Benchmark for CsBi4Te6 (C2/m)

Density. Calculations give 6.926 g/cm³ with HSE06 and 7.07 g/cm³ with r²SCAN+rVV10. In the lab it is 7.088 g/cm³ (single crystal, 293 K, X-ray density, single-crystal X-ray diffraction).

Band gap. Calculations give 1.38 eV with PBE0, 0.58 eV with r²SCAN+D4, 1.36 eV with r²SCAN0, on the r²SCAN+rVV10 structure, 0.81 eV with HSE06, 0.46 eV with BEEF-vdW, 1.24 eV with PBE0, on the r²SCAN+rVV10 structure, 0.40 eV with WC, 0.86 eV with r²SCANh, on the r²SCAN+rVV10 structure, 0.00 eV with r²SCAN with spin-orbit coupling, on the r²SCAN+rVV10 structure, 0.26 eV with LDA, 0.32 eV with PBEsol, 0.41 eV with PBE, 0.61 eV with r2SCAN and 0.38 eV with revPBE+D3. In the lab it is 0.1 eV (powder, 295 K, infrared diffuse reflectance) and 0.08 eV (approximate).

Volume. Calculations give 36.09 Å³/atom with PBEsol, 37.82 Å³/atom with r²SCAN0, 36.15 Å³/atom with HSEsol, 38 Å³/atom with PBE0, 36.32 Å³/atom with PBE+D3, 37.9 Å³/atom with optB88-vdW, 37.8 Å³/atom with HSE06, 36.89 Å³/atom with AM05, 38.24 Å³/atom with r2SCAN, 34.94 Å³/atom with LDA, 38.71 Å³/atom with PBE, 38.71 Å³/atom with rVV10, 41.28 Å³/atom with LAK and 37.2 Å³/atom with rev-vdW-DF2. In the lab it is 36.49 Å³/atom (293 K, diffraction).